DFT results

compound & space group & case & theory & remark & volume [Å³ per atom] & observed \\
\hline
InGa3Al4As8 & R3m & - & HSE06 & - & 23.5 & - \\
Fe5Co3PtNi & P4mm & -0.5% uniaxial strain along [110] & PBEsol & - & 11.4 & - \\
monoclinic Ni4CoSi10 & C2/m, monoclinic & [001] axis strained uniaxially by -1% & r2SCAN & - & 12.7 & - \\
trigonal Zn6S2SeTe3 & P3m1, trigonal & - & PBEsol & - & 23.9 & - \\
orthorhombic HgFe5 & Cmmm, orthorhombic & - & MACE-MPA-0 (machine-learned potential) & - & 13.4 & - \\
monoclinic C28H16S2 & P2_1/c, monoclinic & under 3 GPa pressure & HSE06+D3(BJ) & - & 8.6 & C28H16S2 (P21/c) at ambient pressure: volume 10.14 Å³/atom (113 K, diffraction) \\
Mo3Ru2Cu3 & R32 & - & PBEsol & - & 13.6 & - \\
tetragonal CoFe2Cr & I-4m2, tetragonal & - & PBEsol & doubtful & 10.2 & - \\
rhombohedral SiGeSb2Se6 & R3, rhombohedral & - & BEEF-vdW & - & 29.8 & - \\
monoclinic GaMg & C2/m, monoclinic & [001] axis strained uniaxially by +0.8% & r2SCAN & doubtful: the cells may differ in a second way, such as a distortion that only some of them made, so their differences needn't come from the stated change & 18.9 & unstrained GaMg (I41/a): volume 19.16 Å³/atom (diffraction) \\
monoclinic U2N3I3 & Pm, monoclinic & - & rVV10 & - & 23.7 & - \\
monoclinic ReV2S6 & Cm, monoclinic & [010] axis strained uniaxially by +0.75% & r2SCAN+rVV10 & - & 17.1 & - \\
orthorhombic Mo6Ta & Fmmm, orthorhombic & - & HSE06 & - & 15.7 & - \\
Cu2ZnSnSeTe3 & Ama2 & - & r2SCAN & - & 27.3 & - \\
Sc5SeS4 & Immm & - & r2SCAN+SOC & - & 18.2 & - \\
rhombohedral Hg2SnMg2S5 & R3m, rhombohedral & - & BEEF-vdW & - & 21.3 & - \\
monoclinic GeF4 & C2/c, monoclinic & - & HSE06+D3 & - & 15.7 & GeF4 (I-43m): volume 16.50 Å³/atom (diffraction) \\
C38-type AlMnGe & - & -1.5% (001) biaxial strain & PBEsol & - & 14.1 & unstrained AlMnGe (P4/nmm): volume 15.15 Å³/atom (diffraction) \\
monoclinic ZnHgCd2Te4 & Pm, monoclinic & - & MACE-MPA-0 (machine-learned potential) & - & 34.9 & - \\
trigonal AlSrGeH & P3m1, trigonal & +2% (10-10) biaxial strain & MS2 & - & 20.0 & - \\
Ag5SbS4 & C2/m & - & PET-MAD-S 1.6 (machine-learned potential) & - & 20.2 & Ag5SbS4 (Cmc21): volume 21.06 Å³/atom (diffraction) \\
SnSe2 & R-3m & - & LDA & - & 25.0 & SnSe2 (P-3m1): volume 25.73 Å³/atom (diffraction) \\
rhombohedral Zr2Al4C5 & R-3m, rhombohedral & [1-100] axis strained uniaxially by +1.5% & r2SCAN & - & 12.1 & unstrained Zr2Al4C5 (R3m): volume 11.86 Å³/atom (diffraction) \\
dry ice (CO2) & - & under 8 GPa pressure & SevenNet-l3i5+D3(BJ) (machine-learned potential) & - & 10.0 & CO2 (Pa-3) at ambient pressure: volume 14.82 Å³/atom (150 K, diffraction) \\
hexagonal AlZnV4C2 & P-6m2, hexagonal & [1-100] axis strained uniaxially by +2% & CHGNet 0.3.0 (machine-learned potential) & - & 12.2 & - \\
monoclinic Ga3Al2N3As2 & C2, monoclinic & -3% (001) biaxial strain & PBEsol & - & 14.2 & - \\
tetragonal BiNdSbO4Br & I4/mmm, tetragonal & - & MACE-MPA-0 (machine-learned potential) & - & 17.8 & - \\
Fe5Ni7 & Cmmm & - & r2SCAN & - & 11.1 & - \\
La5Ag4Cd & P4/mmm & +2% biaxial strain in the (001) plane & PBEsol & - & 27.0 & - \\
orthorhombic Ru3Nb2Ta3 & Cmmm, orthorhombic & - & r2SCAN & - & 16.2 & - \\
orthorhombic Pt7Fe2 & Fmmm, orthorhombic & - & PBEsol & - & 14.4 & - \\
tetragonal Mg4CsSbAs2 & P4/mmm, tetragonal & +2% (100) biaxial strain & PBEsol & - & 29.1 & - \\